DFT results

- Nb3V3AlSn (space group R3, No. 146): PET-OMAD-S (machine-learned potential) formation energy from the elements -0.12 eV/atom
- AlZr3 (space group Pmm2, No. 25): PET-OMat-S (machine-learned potential) formation energy from the elements -0.17 eV/atom
- VNO (space group I41md, No. 109): r2SCAN formation energy from the elements -1.52 eV/atom
- ordered Ga0.8Al0.2P (space group Imm2, No. 44): r2SCAN formation energy from the elements -0.57 eV/atom
- BaSrPd2Al4 (space group Amm2, No. 38): PET-OMAD-S (machine-learned potential) formation energy from the elements -0.60 eV/atom
- YGaSe2 (space group Pm, No. 6): mBEEF (remark: doubtful: it includes the strain energy of another functional's geometry) formation energy from the elements -1.31 eV/atom
- TiMoCN (space group P-6, No. 174): MACE-MPA-0 (machine-learned potential) formation energy from the elements -0.44 eV/atom
- DySBr (space group Pmmn, No. 59): rVV10 formation energy from the elements -2.15 eV/atom
- Hf3NbN3 (space group R3m): r2SCAN formation energy from the elements -1.42 eV/atom
- HfRuFe4 (space group F-43m, No. 216): r2SCAN formation energy from the elements -0.16 eV/atom
- Na2LiWO3F3 (space group R3, No. 146): HSE06 formation energy from the elements -2.59 eV/atom
- AuAgCu (space group Imm2, No. 44): LDA formation energy from the elements 0.00 eV/atom
- Cr4In (space group I4/m, No. 87): LDA (remark: doubtful: it includes the strain energy of another functional's geometry) formation energy from the elements 0.28 eV/atom
- spinel cadmium indate: HSE06 formation energy from the elements -1.50 eV/atom
- BeCu2GeSe2S2 (space group C2, No. 5): PBEsol+D3(BJ) (remark: doubtful: it includes the strain energy of another functional's geometry) formation energy from the elements -0.42 eV/atom
- WMo2 (space group Fd-3m, No. 227): r2SCAN formation energy from the elements 0.42 eV/atom
- ordered Sc0.625Ga0.375N (space group R-3m, No. 166): PET-MAD-S 1.6 (machine-learned potential) formation energy from the elements -1.46 eV/atom
- BaIr2O6 (space group P-31m): HSE06 (remark: doubtful: it includes the strain energy of another functional's geometry) formation energy from the elements -1.19 eV/atom
- BeZn4Se2Te3 (space group Cm, No. 8): HSE06 formation energy from the elements -0.68 eV/atom
- L12-ordered AgCu3: PET-OMAD-S (machine-learned potential) formation energy from the elements 0.08 eV/atom
- In2MnHgF6 (space group Fm-3m, No. 225): OFR2 (remark: doubtful: it includes the strain energy of another functional's geometry) formation energy from the elements -1.81 eV/atom
- MgScNO (space group Pmma, No. 51): PBEsol formation energy from the elements -2.25 eV/atom
- HfTa2W3C6 (space group P4/mmm, No. 123): r2SCAN+D3(BJ)-ATM formation energy from the elements -0.33 eV/atom
- Sc2In3GaN6 (space group C2/m, No. 12): LDA (remark: doubtful: it includes the strain energy of another functional's geometry) formation energy from the elements -0.99 eV/atom
- PdSnTe4 (space group C2/m, No. 12): HSE06+D3(BJ) formation energy from the elements -0.28 eV/atom
- WNbCSn (space group P-6m2): rev-vdW-DF2 formation energy from the elements -0.15 eV/atom
- NdSF (space group Cmme): r2SCAN (remark: doubtful: it includes the strain energy of another functional's geometry) formation energy from the elements -3.38 eV/atom
- Mg3S2Se (space group Immm, No. 71): PBEsol+D3(BJ) formation energy from the elements -1.52 eV/atom
- In2GaAl3P6 (space group P3m1, No. 156): PET-OMat-S (machine-learned potential) formation energy from the elements -0.43 eV/atom
- AlIn3AsBi3 (space group Pmm2, No. 25): r2SCAN formation energy from the elements -0.13 eV/atom
- PdSn2 (space group Pnnm, No. 58): AM05 formation energy from the elements -0.39 eV/atom [expt.: PdSn2 (I41/acd): formation enthalpy = -150 kJ/mol (at 300 K, by direct drop calorimetry)]
- NiGeF6 (space group R-3, No. 148): r2SCAN formation energy from the elements -2.52 eV/atom